First-principles data

DFT-r2SCAN gives CrMn₃AgSe₅ (P3m1, #156) a mean atomic volume of 23.4 Å³ per atom.
r2SCAN+U gives Rb2ZrF6 (Fm-3m) a mean atomic volume of 19.0 Å³ per atom. Experimentally, Rb2ZrF6 (P-3m1) has a volume of 17.60 Å³/atom (diffraction).
PBE0 gives KN₃ (P3₁21, #152) a mean atomic volume of 17.6 Å³ per atom. As measured, KN3 (I4/mcm) has a volume of 16.62 Å³/atom (diffraction).
DFT-r2SCAN gives Sr2MgZrO5 (Ima2) a mean atomic volume of 14.8 Å³ per atom.
DFT-r2SCAN predicts that PdRb₂Cl₄ (I4/mmm, #139) has a mean atomic volume of 28.6 Å³ per atom.
r2SCAN+rVV10 gives Na2CuPS4 (I-42m) a mean atomic volume of 18.8 Å³ per atom.
DFT-r2SCAN predicts that CuScGe (F-43m, #216) (spin-unpolarized) has a mean atomic volume of 17.2 Å³ per atom.
DFT-r2SCAN gives CsPO3 (P21/c) a mean atomic volume of 18.7 Å³ per atom.